Simulation summary

compound, symmetry, method, result, experiment
C8H20N2NiO6, P21/c, r2SCAN+rVV10, N-site Vzz -6.54 ×10²¹ V/m²; EFG asymmetry parameter η at the N site 0.46; absolute value of the nuclear quadrupole coupling constant of nitrogen 3.23 MHz; highest-frequency N NQR line 2.80 MHz; Ni-site Vzz -7.36 ×10²¹ V/m²; EFG asymmetry parameter η at the Ni site 0.43, -
UMoO6, P21/c, r2SCAN meta-GGA, me* 30.00 mₑ, -
Pt₈PdCo₂, C2/m, r2SCAN meta-GGA, average QTAIM charge of Co 0.72 e; average QTAIM charge of Pd 0.14 e; average QTAIM charge of Pt -0.20 e, -
Al₂Pd₄YLa, P6̄m2, r2SCAN meta-GGA, cell volume per atom 19.7 Å³ per atom, -
anti-B-sesquioxide-type Mg₃N₂, C2/m, r2SCAN shifted to the HSE06 gap, index of refraction for b-polarized light (589 nm) 2.23; n(589 nm) at 25° from c 2.30; RI at 589 nm (vibration direction 15° from a) 2.38, "Mg3N2 (Ia-3): refractive index = 2.3 (film, at 886 nm, spectroscopic ellipsometry)"
Ti3N2S, P63/mmc, HSE06 hybrid DFT, calculated band gap Eg 0.00 eV, -
Pt₆La₂GeB, I4mm, r2SCAN meta-GGA, formation energy from the elements -0.96 eV atom⁻¹, -
Au₈Cu₂Sc, C2/m, r2SCAN meta-GGA, color coordinate L* 81; a* coordinate in CIELAB color space 3; CIELAB yellow-blue coordinate b* 3; C* value in CIELAB color space 4, -
Pt₂Nb, Immm, r2SCAN meta-GGA, color coordinate L* 78; a* coordinate in CIELAB color space 2; CIELAB yellow-blue coordinate b* -1; C* value in CIELAB color space 2, -
Tl3VBr7, C2, HSE06 hybrid DFT, max. abs. magnetic moment per V atom (within atomic spheres) 1.79 μ_B; max. abs. magnetic moment per Br atom (within atomic spheres) 0.23 μ_B; max. abs. magnetic moment per Tl atom (within atomic spheres) 0.16 μ_B, -
Sr2ScVO6, Fm-3m, r2SCAN meta-GGA, mean atoms-in-molecules (AIM) basin volume for Sr 15.9 Å3; mean atoms-in-molecules (AIM) basin volume for Sc 7.9 Å3; mean atoms-in-molecules (AIM) basin volume for V 6.0 Å3; mean atoms-in-molecules (AIM) basin volume for O 12.8 Å3, -
Co₆Zn₂Sr₁₂O₂₅, C2/m, r2SCAN+U shifted to the HSE06 gap, RI (long-wavelength limit) 2.53; optical dielectric constant 6.38; birefringence in the long-wavelength limit 0.476; birefringence (λ = 589 nm) 0.912; absorption threshold for vertical transitions at α = 1 μm⁻¹ 1.94 eV; calculated absorption edge offset above Eg 0.52 eV, -